{"formula": "trigonal MgCdSTe", "sg": "P3m1, No. 156", "xc": "PBE", "remark": "without LO-TO splitting", "highest zone-center phonon [cm-1]": 333}
{"formula": "monoclinic FePS₃ (iron phosphorus trisulfide)", "sg": "C2/m, No. 12", "xc": "r2SCAN+rVV10", "largest spin moment on one atom [μB]": 3.504, "observed": "ordered moment 4.52 μB (monoclinic layered, single crystal, for Fe, 2 K, single-crystal neutron diffraction)"}
{"formula": "rhombohedral InGaSSe", "sg": "R3m, No. 160", "case": "+1.5% [112̄0] uniaxial strain", "xc": "HSE06@PBE", "calculated band gap [eV]": 1.41}
{"formula": "orthorhombic SrSc₂ZrO₆", "sg": "Pmc2₁, No. 26", "xc": "r2SCAN", "calculated band gap [eV]": 4.10}
{"formula": "trigonal NbMoS₃Se", "sg": "P3m1, No. 156", "xc": "r2SCAN", "density of states within about 0.4 eV of the Fermi level [states/eV per atom]": 0.349}
{"formula": "tetragonal Ba₂RuTaO₆", "sg": "P4/mmm, No. 123", "xc": "LAK", "density of states within about 0.2 eV of the Fermi level [states/eV per atom]": 0.198, "spin polarisation near the Fermi level [%]": -85.78, "largest spin moment on one atom [μB]": 0.791}
{"formula": "Ga3AlO6", "sg": "Cm", "xc": "rSCAN", "calculated band gap [eV]": 3.35, "observed": "Al0.5Ga1.5O3 (alloy, monoclinic beta, C2/m): band gap 5.15 eV (film, XPS energy loss onset)"}
{"formula": "monoclinic PbSi₂N₄", "sg": "Pm, No. 6", "xc": "PBEsol", "electron effective mass [m_e]": 0.33}